Within PBE0-1/3, C₁₀H₅ClF₂As₂OS [P1̄] is found to have a calculated minimum direct band gap of 4.017 eV.
C₁₈H₁₂N₄ [P1̄] (at 2 gigapascals) was studied in PBEsol+D3(BJ), where its calculated minimum direct band gap equals 1.391 eV.
LiMnO4 [Cmcm] was studied in DFT-LDA, where its calculated minimum direct band gap equals 1.657 eV.
Within GW (G0W0@PBE), C₈H₂₆Al₂N₄ [P1̄] (at 3 gigapascals) is found to have a calculated minimum direct band gap of 6.134 eV.
In the lab, N2 (Pa-3) shows an optical gap of 8.5 eV (film, 6 K, VUV absorption). N [Cmcm] (at 1.5 GPa) was studied in vdW-DF3-opt1, where its calculated minimum direct band gap equals 6.817 eV.
Within DFT-LDA, Ga4PAsSb2 [Amm2] (at 1 GPa) (remark: doubtful: the gap is so narrow that the bands may be crossed or inverted) is found to have a calculated minimum direct band gap of 0.102 eV.
Within HSE06 hybrid DFT, TlSbTe2 [R3m] is found to have a calculated minimum direct band gap of 0.605 eV.
Within HSE06 hybrid DFT, Zr₂Pd₂InAs [I4̄2d] is found to have a calculated minimum direct band gap of 0.710 eV.